DFT results

| crystal | space group | system | theory | remark | result | experiment |
|---|---|---|---|---|---|---|
| BiRb2CsF6 | R3, No. 146 | neutral v_F center (site 1 of 2), 40-atom host supercell | r²SCAN | - | theoretical widest band gap in the vicinity of the Fermi level 2.661 eV; theoretical HOMO-LUMO energy gap ΔEHL 1.365 eV | - |
| YLaLi2Te4 | P2/m, No. 10 | Na_Li center (site 2 of 2), sublattice concentration 1/8 | HISS+SOC | - | theoretical widest band gap in the vicinity of the Fermi level 1.653 eV; theoretical HOMO-LUMO energy gap ΔEHL 1.653 eV | - |
| BiVO4 | C2 | - | HSE | - | theoretical widest band gap in the vicinity of the Fermi level 4.270 eV; theoretical HOMO-LUMO energy gap ΔEHL 4.270 eV | - |
| ZnCd5S5Te | P3m1, No. 156 | neutral v_Cd center (site 5 of 5), 36-atom host supercell | HSE | doubtful | theoretical widest band gap in the vicinity of the Fermi level 0.595 eV; net magnetic moment of the simulation cell (spin only) 0.500 μB; largest local spin magnetic moment μ_spin 0.109 μB | - |
| InGa2AlP4 | I-4 | Cd substituting for Al, 1 in 4 | optB88-vdW | - | theoretical widest band gap in the vicinity of the Fermi level 1.544 eV; theoretical HOMO-LUMO energy gap ΔEHL 0.000 eV | - |
| HZn2BO4 | P21 | Si substituting for B, 25% Si | HSE | - | theoretical widest band gap in the vicinity of the Fermi level 2.282 eV; theoretical HOMO-LUMO energy gap ΔEHL 1.861 eV; net magnetic moment of the simulation cell (spin only) 1 μB; largest local spin magnetic moment μ_spin 0.110 μB | undoped HZn2BO4 (P21): band gap 5.33 eV (powder, 295 K, diffuse reflectance) |
| SnZnCu2S4 | I-4, No. 82 | Mo_Sn center, sublattice concentration 1/5 | N12-SX | - | theoretical widest band gap in the vicinity of the Fermi level 1.483 eV; theoretical HOMO-LUMO energy gap ΔEHL 1.483 eV; net magnetic moment of the simulation cell (spin only) 2 μB; largest local spin magnetic moment μ_spin 1.522 μB | - |
| InZn3CuS5 | P1, No. 1 | Ga_In center (site 1 of 2), sublattice concentration 1/4 | HSE | - | theoretical widest band gap in the vicinity of the Fermi level 2.296 eV; theoretical HOMO-LUMO energy gap ΔEHL 2.296 eV | - |